DFT results

Compound	Symmetry	System	Functional	Remark	Result	expt.
molybdenum sulfide selenide (MoSeS)	No. 12	-	r2SCAN+rVV10	-	hole effective mass (harmonic mean over directions) 0.829 mₑ	-
TiSnS4	No. 164	-	LDA (VWN)	doubtful: the gap is so narrow that the bands may be crossed or inverted	calculated minimum direct energy gap 0.437 eV	-
SnSrTi2O6	No. 225	-	GGA-PBEsol	doubtful	hole effective mass (harmonic mean over directions) 0.684 mₑ	-
SnPtSe2S2	-	freestanding sheet, under an in-plane biaxial strain of +4.5%	MACE-MPA-0+D3(BJ) (machine-learned potential)	-	E(ε) − E(0) 43.92 meV atom⁻¹; mean normal membrane stress (tension positive) 3.643 N/m	-
CuInF4	No. 65	-	GGA-PBE	-	largest single-site spin moment (m_max) 0.148 μB	-
δ′-niobium nitride	-	uniaxial ε_[0001] = +3%, ε_⊥ = 0	GGA-PBE	without LO-TO splitting	maximum zone-center phonon frequency (no LO-TO splitting) 594 cm^-1	-
SrVBi2	No. 139	-	GGA-PBEsol	-	density of states N(E) averaged over approximately E_F ± 0.2 eV 0.570 states/eV per atom; spin polarization around the Fermi energy 43.07 %; modulus of rigidity (Hill average) 23.93 GPa; Hill-averaged Young's modulus 59.81 GPa; single-crystal elastic constant C11 74.28 GPa; single-crystal elastic constant C12 27.20 GPa	-
ScCu2GaO4	No. 164	-	GGA-PBEsol	-	average electron effective mass 0.49 mₑ	-
Fe7Co	No. 229	uniaxial ε_[110] = -3%, ε_⊥ = 0	MEAM (force field)	-	E(ε) − E(0) 11.70 meV atom⁻¹; uniaxial tensile stress (negative in compression) -11.09 GPa	-
α2-Ti3Ga	-	uniaxial ε_[11-20] = +1.5%, ε_⊥ = 0	PET-MAD-S 1.6+D3(BJ) (machine-learned potential)	-	frequency of the lowest Γ-point optical mode (negative values denote imaginary frequencies) 128.7 cm^-1	-
Na2NiBiF7	No. 46	-	PBE+U	-	magnetic moment 0.00 Bohr magnetons per atom	-
epsilon-Hf3N2	-	-	GGA-PBE	-	volume per atom 14.0 Å³/atom	-
GeInSbSe4	I-4m2	-	r²SCAN	-	density of states N(E) averaged over approximately E_F ± 0.2 eV 0.156 states/eV per atom	-
PZT 50/50 (Pb2ZrTiO6)	No. 123	-	GGA-PBE	-	calculated bandgap 2.26 eV	-
Ni3Si	Pm-3m	-1% biaxial strain in the (001) plane	GGA-PBEsol	-	volumetric mass density 8.259 g/cm3; average nearest-neighbour interatomic distance 2.423 Å; minimum first-shell distance around Ni 2.423 Å; longest Ni bond length in the first coordination shell 2.448 Å; out-of-plane strain normal to (001) 1.030 %	unstrained Ni3Si (Pm-3m): density = 7.91 g/cm³ (X-ray)
Y5InN6	C2/m	on the lattice of Sc5InN6	GGA-PBEsol	-	calculated minimum direct energy gap 0.537 eV	-
In2GaAlP4	No. 160	-	MACE-MPA-0 (machine-learned potential)	-	volume per atom 23.7 Å³/atom	-
ordered Ga0.5Al0.5Sb	No. 8	-	RPBE+D3	doubtful: it includes the strain energy of another functional's geometry	ΔH_f -0.16 eV per atom	-
hafnium diselenide (HfSe2)	-	freestanding sheet	LDA	without LO-TO splitting	maximum zone-center phonon frequency (no LO-TO splitting) 228 cm^-1	-
cesium bismuthide (Cs3Bi)	No. 225	-	mBJ	-	average electron effective mass 0.20 mₑ	-
ordered Ge0.75Si0.25O2	No. 12	+2% axial strain in the [001] direction	r²SCAN	-	average electron effective mass 0.31 mₑ	-
CsLiS	No. 194	-	GGA-PBE	-	frequency of the lowest Γ-point optical mode (negative values denote imaginary frequencies) 41.68 cm^-1	-
Ga3ScO6	No. 146	-	GFN1-xTB (tight binding)	-	bulk modulus K 127 GPa	-
ordered MoSe0.75Te1.25	No. 6	(001) in-plane biaxial strain of -1%	HSE06@PBE	-	calculated bandgap 1.15 eV	-
Ru3NiSi8	No. 65	-	r²SCAN	-	density of states N(E) averaged over approximately E_F ± 0.4 eV 0.418 states/eV per atom	-
CaGa2	No. 194	-	r²SCAN	without LO-TO splitting	maximum zone-center phonon frequency (no LO-TO splitting) 240 cm^-1	-
SnPtSe4	-	sheet	GGA-PBEsol	-	unit-cell parameter a 3.754 Å; lattice parameter b 6.486 Å; average nearest-neighbour interatomic distance 2.539 Å; thickness between the outermost atoms 3.000 Å	-
TiO2	C2221	-	GGA-PBE	-	volume per atom 24.7 Å³/atom	TiO2 (P42/mnm): volume = 10.41 Å³/atom (diffraction)
In2GaAlO6	No. 146	-	HSE06@PBE	-	calculated bandgap 3.75 eV	-
RbZnCO3F	No. 187	-	r²SCAN	-	volumetric mass density 4.092 g/cm3; average nearest-neighbour interatomic distance 1.727 Å; unit-cell parameter a 5.015 Å; lattice parameter c 4.283 Å; ⟨d⟩ from the Rb site to its 9 NNs 2.753 Å	-
HfSnSe4	No. 10	-	PBE+D3(BJ)	-	volumetric mass density 6.744 g/cm3; average nearest-neighbour interatomic distance 2.687 Å; unit-cell parameter a 6.025 Å; lattice parameter b 3.759 Å; lattice parameter c 6.668 Å; β (conventional cell) 91.65 degrees	-
CoMg2	No. 164	keeping the CoAl2 lattice	GGA-PBE	-	magnetic moment 0.29 Bohr magnetons per atom	-